{"formula": "trigonal Zr₂Ta₃CN₄", "sg": "P3m1, trigonal", "case": "constrained to the Ta₃Nb₂CN₄ lattice", "xc": "DFT (LDA)", "electronic DOS in a window of about ±0.2 eV centered on the Fermi energy [states/eV per atom]": 0.461}
{"formula": "cubic Zr₃GeO₈", "sg": "P4̄3m, cubic", "xc": "DFT-r2SCAN", "lowest optical phonon frequency at Γ (imaginary shown as negative) [cm-1]": 145.8, "mean κ_lat (T = 300 K) [W m-1 K-1]": 8.104, "average κL at 300 K (isotopically pure) [W m-1 K-1]": 8.197}
{"formula": "trigonal MoZr₅N₆", "sg": "P3̄m1, trigonal", "xc": "DFT-HSE06", "calculated band gap [eV]": 0.0}
{"formula": "double perovskite LuBa₂SbO₆", "xc": "r²SCAN0", "calculated smallest direct gap [eV]": 6.594}
{"formula": "In3GaSe4", "sg": "R3m", "xc": "r²SCAN+D3(BJ)", "calculated smallest direct gap [eV]": 0.792}
{"formula": "MoAs2", "sg": "C2/m", "case": "+4.5% shear strain between [001] and [010]", "xc": "DFT-r2SCAN", "remark": "without LO-TO splitting", "highest phonon wavenumber at q = 0 (without LO–TO splitting) [cm-1]": 304}
{"formula": "AuCu2VSe4", "sg": "P-42m", "case": "on the lattice of AgCu2VSe4", "xc": "DFT-HSE06", "calculated band gap [eV]": 1.5}
{"formula": "orthorhombic ordered BaZn₂CdAl₀.₅Ga₀.₅", "sg": "Amm2, orthorhombic", "xc": "DFT-r2SCAN", "remark": "without LO-TO splitting", "highest phonon wavenumber at q = 0 (without LO–TO splitting) [cm-1]": 221}
{"formula": "rhombohedral GaS", "sg": "R3̄m, rhombohedral", "case": "[11̄00]–[0001] shear strain: +3.38%", "observed": "GaS (3-layer polytype, R-3m): band gap 2.55 eV (film, room-temperature photoluminescence)", "xc": "DFT (LDA)", "calculated band gap [eV]": 1.4}
{"formula": "MgZnSi2P4", "sg": "I-4", "xc": "DFT-PBEsol", "E_f [eV atom⁻¹]": -0.4}
{"formula": "cubic MgSrBa₂", "sg": "F4̄3m, cubic", "xc": "DFT-r2SCAN", "direction-averaged ωp [eV]": 1.857, "orientation-averaged ρλ product [10⁻¹⁶ Ω m²]": 49.68}
{"formula": "tetragonal AlCu₂BSe₄", "sg": "I4̄, tetragonal", "case": "+3% uniaxial deformation along [001]", "xc": "PET-MAD-S 1.6 (machine-learned potential)", "remark": "without LO-TO splitting", "highest phonon wavenumber at q = 0 (without LO–TO splitting) [cm-1]": 520}
{"formula": "rhombohedral Ga₄HgP₄S", "sg": "R3m, rhombohedral", "xc": "PET-MAD-S 1.6 (machine-learned potential)", "B0 [GPa]": 74}
{"formula": "tetragonal CaRbCsI₄", "sg": "I4mm, tetragonal", "xc": "DFT-r2SCAN", "E_f [eV atom⁻¹]": -1.9}
{"formula": "Mo3SSe5", "sg": "P3m1", "xc": "r²SCAN+rVV10", "C44 [GPa]": 11.58, "νH": 0.229}
{"formula": "tetragonal AlCu₂BaS₄", "sg": "I4̄2m, tetragonal", "xc": "PBEsol+D3(BJ)", "electronic DOS in a window of about ±0.2 eV centered on the Fermi energy [states/eV per atom]": 0.489}
{"formula": "rhombohedral BiCu₂KCl₆", "sg": "R3̄, rhombohedral", "xc": "DFT-PBEsol", "average volume per atom [Å^3/atom]": 29}
{"formula": "trigonal K₃ClBr₂", "sg": "P3̄m1, trigonal", "case": "at 1.5 GPa", "xc": "r²SCAN+D4", "low-frequency dielectric constant": 4}
{"formula": "tetragonal Ti₂ZrGeO₈", "sg": "I4̄, tetragonal", "case": "constrained to the Hf₂ZrGeO₈ lattice", "xc": "MACE-MPA-0 (machine-learned potential)", "lowest optical phonon frequency at Γ (imaginary shown as negative) [cm-1]": 30.44}
{"formula": "rhombohedral PdB₄", "sg": "R3̄m, rhombohedral", "xc": "DFT-PBEsol", "electronic DOS in a window of about ±0.2 eV centered on the Fermi energy [states/eV per atom]": 0.124, "direction-averaged ωp [eV]": 5.040, "ab-plane unscreened plasma frequency [eV]": 4.618, "c-axis Drude plasma frequency [eV]": 5.793, "orientation-averaged ρλ product [10⁻¹⁶ Ω m²]": 15.59, "basal-plane resistivity scaling figure of merit (ρ0λ) [10⁻¹⁶ Ω m²]": 18.02}
{"formula": "triclinic AuBr₃", "sg": "P1̄, triclinic", "observed": "AuBr3 (P21/c): volume 30.66 Å³/atom (diffraction)", "xc": "DFT (LDA)", "average volume per atom [Å^3/atom]": 27}
{"formula": "BeHgS2", "sg": "P-4m2", "xc": "DFT-PBEsol", "average electron effective mass [m_0]": 0.16}
{"formula": "ZrSnSe3Te", "sg": "P3m1", "case": "on the lattice of ZrTiSe3Te", "xc": "DFT-HSE06", "calculated band gap [eV]": 0.0}
{"formula": "tetragonal FeMn₂Ti₃", "sg": "P4/mmm, tetragonal", "xc": "DFT-PBEsol", "average volume per atom [Å^3/atom]": 13}